Computed values

At the PBEsol level, CoNiAl2 (P4/mmm) (remark: doubtful) shows a maximum atom-resolved spin moment of 0.425 μ_B.

According to LDA, Si5GeN8 (I-4) has a mean atomic volume of 10 Å^3/atom.

According to MS2, CdAlGaTe4 (I-4) has an electron effective mass of 0.53 mₑ.

According to r2SCAN, the (11-20) surface of TaMoC2 (P-6m2) (4.4 Å film) (remark: doubtful) has a D(E) averaged from about 0.2 eV below to about 0.2 eV above E_F of 0.587 states/eV per atom.

At the PBEsol level, LiBC (P63/mmc) (remark: doubtful: it includes the strain energy of another functional's geometry) shows a formation energy from the elements of -0.4 eV atom⁻¹.

At the r2SCAN+SOC level, a (10-10)-oriented PtBi2 surface (P31m) (11.6 Å film) (remark: doubtful: it includes the strain energy of another functional's geometry) shows a specific surface energy of 0.7 J/m².

At the LDA level, a (0001)-oriented Cu3Sn surface (P63/mmc) (4.2 Å film) shows a D(E) averaged from about 0.2 eV below to about 0.2 eV above E_F of 0.470 states/eV per atom.

At the PBE level, the (110) surface of B2 RhAl (Pm-3m) (8.5 Å film) shows a specific surface energy of 1.8 J/m².

According to LDA, a 2D sheet of HfSSe (P3m1) (3 layers) (remark: doubtful) has an IP of 6.1 eV.

Experiment gives CaF2 (Fm-3m) a band gap of 11.8 eV. According to HSE06@PBE, CaF2 (Pnma) has a calculated largest energy gap near the Fermi level of 9.610 eV and a calculated energy of the lowest unoccupied state relative to the highest occupied state of 9.610 eV.

At the PBEsol level, a (001)-oriented MnNbSi2 surface (P21) (9.5 Å film) shows a specific surface energy of 2.3 J/m².

According to PBE, a (100) film of Fe2Ni3 (about 7 Å thick ({211} on the underlying cubic axes)) has a D(E) averaged from about 0.2 eV below to about 0.2 eV above E_F of 1.127 states/eV per atom, a spin polarization P close to the Fermi level of -71.77 % and a maximum atom-resolved spin moment of 2.834 μ_B.

According to optB88-vdW, Ru2PtNi (Pmmm) has a lowest zone-centre optic mode frequency (negative when imaginary) of 122.9 1/cm.

Experimentally, the (110) surface of CdTe (F-43m) has an ionisation energy of 5.8 eV ((110) face). At the PBE level, a (110)-oriented CdTe surface (13.8 Å film) shows an IP of 5.2 eV.

Experiment gives Si0.5Ge0.5 (alloy, amorphous) an optical gap of 1.45 eV (film, hydrogenated a-Si,Ge:H, about 50 at.% Ge, glow discharge, Tauc plot). According to HSE06@PBE, the (0001) surface of SiGe (P-6m2) (19.4 Å film, hydrogen-capped) has a calculated band gap E_g of 1.1 eV.

At the r2SCAN+rVV10 level, BiSbTe3 (P21/m) (remark: doubtful: it includes the strain energy of another functional's geometry) shows a formation energy from the elements of -0.2 eV atom⁻¹.

According to revPBE, a neutral F interstitial in Si3CGe2 (P3m1) (24-atom cell) has a D(E) averaged from about 0.4 eV below to about 0.4 eV above E_F of 0.190 states/eV per atom.

According to PBE, a (001)-oriented In2B surface (Pnnm) (5.7 Å film) has a D(E) averaged from about 0.2 eV below to about 0.2 eV above E_F of 0.355 states/eV per atom.

According to PBE, a (11-20)-oriented PbSiC2 surface (P3m1) (8.5 Å film) has a calculated band gap E_g of 0.0 eV.

At the LDA level, Zn3SSe2 (P3m1) (remark: doubtful: it includes the strain energy of another functional's geometry) shows a formation energy from the elements of -0.6 eV atom⁻¹.

According to PBEsol, Al6PAs5 (P3m1) has a length of lattice vector a of 3.993 Å and a cell length c of 19.55 Å.

In the lab, CsI (Pm-3m) shows an electron affinity of 0.1 eV. At the HSE06@PBE level, a (110)-oriented B2 CsI surface (6.6 Å film) shows a conduction band minimum below the vacuum level of 1.4 eV.

At the LDA level, a (001)-oriented NaCl-type ThSb surface (18.9 Å film) shows a work function of 3.7 eV.

According to PBE+D3(BJ), the (110) surface of NaNO2 (Imm2) (14.8 Å film) has a conduction band minimum below the vacuum level of 3.3 eV.

As measured, HfO2 (phase not stated) has a density of 10.2 g/cm³. According to PBE, HfO2 (P42/nmc) has a length of lattice vector a of 3.589 Å, a cell length c of 5.229 Å, a ρ of 10.38 g/cc, an avg. NN distance r_NN of 2.064 Å and a minimum atomic pair distance r_min of 2.064 Å.

At the PBE level, a sheet of TiSn2Se6 (R-3) (1 layer) shows a D(E) averaged from about 0.2 eV below to about 0.2 eV above E_F of 0.344 states/eV per atom.

According to PBE, the (100) surface of FeB-type TiSi (Pnma) (13.1 Å film) has a work function of 2.9 eV.

At the WC level, a 2D sheet of CaBiS2F shows a conduction band minimum below the vacuum level of 4.4 eV.

At the r2SCAN level, szomolnokite (H2FeSO5) (C2/c) (remark: not the ground state) shows a maximum atom-resolved spin moment of 3.674 μ_B.

At the r2SCAN level, a (110)-oriented TaC surface (F-43m) (3.4 Å film) shows a D(E) averaged from about 0.2 eV below to about 0.2 eV above E_F of 1.019 states/eV per atom.

According to r2SCAN, a Ta-on-Hf substitution in HfTiO4 (P21212) (1 in 4) has a M_tot per cell of 1 μ_B and a maximum atom-resolved spin moment of 0.323 μ_B.

At the r2SCAN level, Pt substituting for Ni in Ni2B (I4/mcm) (1 in 16) shows a length of lattice vector a of 4.973 Å, a cell length c of 4.268 Å, an average distance from the dopant site to its 15 nearest neighbors of 2.520 Å and a volumetric strain based on volume per atom of 3.106 %.